Calculated properties

Crystal	Space group	Case	measured	Functional	Remark	Result
FeNbF$_6$	Fm$\bar{3}$m	pressure: 1.5 GPa	FeNbF6 (R-3) at ambient pressure: volume 14.85 Å³/atom (diffraction)	rVV10	-	average volume per atom 16.3 Å3/atom
InGaPAs	Cm	-	-	r2SCAN meta-GGA	-	formation energy per atom -0.39 eV per atom
GeMg$_4$O$_5$	I4/mmm	pressure: 15 GPa	-	r2SCAN meta-GGA	-	lattice parameter along the a axis 2.984 angstrom; lattice constant c 21.12 angstrom; density ρ 4.412 g/cm³; mean nearest-neighbour (NN) spacing 2.035 angstrom; min. Mg–1NN distance 2.004 angstrom; longest Mg–neighbour distance in the first coordination sphere 2.219 angstrom
Sn4ZnTe5	I4	-	-	r2SCAN meta-GGA	doubtful: it includes the strain energy of another functional's geometry	formation energy per atom -0.23 eV per atom
LiLuNiPb	F-43m	+1.5% biaxial strain in the (001) plane	-	HSE06 hybrid DFT	-	calculated energy band gap 0.32 eV
SrNiS$_2$O	Cmcm	-	-	HISS+SOC	doubtful: it relaxed to a cell whose proportions differ from the given one's by over 8%	calculated direct band gap 1.908 eV
C$_6$FI$_2$N$_3$O$_6$	C2	-1% strain applied along the [001] axis	-	rVV10	-	strain energy 0.086 meV/atom; uniaxial stress (+ tensile, − compressive) -0.169 GPa
In$_3$GaGe$_4$O$_{14}$	R$\bar{3}$m	-	-	r2SCAN meta-GGA	-	average volume per atom 10.3 Å3/atom